Within r2SCAN meta-GGA, orthorhombic Y8RhSe7 [Cmmm, no. 65] is found to have a cell volume per atom of 24.1 Å³/atom. orthorhombic K2CuNbSe4 [Fddd, no. 70] was studied in r2SCAN+rVV10, where its cell volume per atom equals 28.4 Å³/atom. Within r2SCAN meta-GGA, rhombohedral Lu15BiO24 [R-3, no. 148] is found to have a cell volume per atom of 14.2 Å³/atom. pyrite-type ZnSe2 was studied in r2SCAN+rVV10, where its cell volume per atom equals 20.6 Å³/atom. OI-TiO2 [Pbca, no. 61] was studied in r2SCAN meta-GGA, where its cell volume per atom equals 9.2 Å³/atom. When TiO2 (Pbca) is measured, the volume is 10.72 Å³/atom (diffraction). cubic K3BiO3 [I-43m, no. 217] was studied in HSE06 hybrid DFT, where its cell volume per atom equals 22.2 Å³/atom. LaCuI4 [P4/nbm] was studied in r2SCAN+D4, where its cell volume per atom equals 36.0 Å³/atom. Within r2SCAN+rVV10, triclinic SbP8 [P-1, no. 2] is found to have a cell volume per atom of 21.6 Å³/atom.